Experimentally, Li2O2 (P63/mmc) has an optical gap of 3.0 eV (powder, 295 K, UV/Vis diffuse reflectance). We ran HSE06 on Li2O2 (P-62m) and found that its computed least direct gap is 5.20 eV.

We ran PBE0 on K2PtH4 (P4/mmm) and found that its computed least direct gap is 2.97 eV and its density is 3.61 g/cm³.